2H-aluminium nitride, -0.8% biaxial strain in the (0001) plane | DFT-LDA | unit-cell edge length a 3.070 Å | c-axis length 4.978 Å | density 3.351 g/cm^3 | average nearest-neighbor distance 1.871 Å | shortest Al nearest-neighbour distance 1.871 Å | first-shell Al bond distance (max.) 1.889 Å; vs experiment: unstrained AlN (hexagonal, P63mc): density 3.28 g/cm³; unstrained AlN (wurtzite, P63mc): a = 3.111, c = 4.979 Å
zirconium orthogermanate (space group Cmmm, No. 65) | MS2 (remark: doubtful: it includes the strain energy of another functional's geometry) | ΔH_f -2.62 eV atom⁻¹
GeSi5N8 (space group I-4), +3% biaxial strain in the (001) plane, other dimensions held | MACE-MPA-0 (machine-learned potential) | strain-induced change in total energy 28.65 meV per atom | mean biaxial stress (tension positive) 14.29 GPa
ordered Ge1.5Si1.5P4 (space group C2, No. 5) | GGA-PBEsol | average volume per atom 18.8 Å³ per atom
chromous iodide (space group P2_1, No. 4), +4.5% biaxial strain in the (010) plane, other dimensions held | HSE | largest on-site spin moment 3.834 μ_B; vs experiment: unstrained CrI2 (Cmc21): ordered moment 2.95 μB (for Cr, 8 K, time-of-flight neutron powder diffraction)
PbSSeZn (space group R3m, No. 160) | PET-OMAD-S (machine-learned potential) | VRH shear modulus G 19.73 GPa | E_VRH 53.85 GPa | elastic stiffness constant C11 86.16 GPa | elastic stiffness constant C12 58.10 GPa | elastic stiffness constant C13 52.22 GPa | elastic stiffness constant C33 100.0 GPa
AlB2N2P (space group P3m1, No. 156) | revTPSS | CBM effective mass 0.51 m_e
Al6HfO12Sr (space group C2, No. 5), -0.75% biaxial strain in the (001) plane | GGA-PBE | computed bandgap 3.40 eV
SnO2 (space group P63mc), +4.5% biaxial strain in the (0001) plane | GW (G₀W₀@PBE) | computed bandgap 1.08 eV; vs experiment: unstrained SnO2 (phase not stated): band gap 3.6 eV (bulk, approximate)
Hg3S3Se2TeZn3 (space group P31m, No. 157) | GGA-PBEsol (remark: doubtful: the gap is so narrow that the bands may be inverted) | harmonic average of the effective mass of holes over crystal directions 0.084 m_e
ordered Mg0.5Zn0.5O (space group R-3m, No. 166) | PET-MAD-S 1.6 (machine-learned potential) | average volume per atom 9.5 Å³ per atom
ordered Mg2Si0.5Ge0.5 (space group R-3m, No. 166), +0.8% biaxial strain in the (0001) plane | GGA-PBE | lowest zone-centre optic mode frequency (negative when imaginary) 95.74 cm-1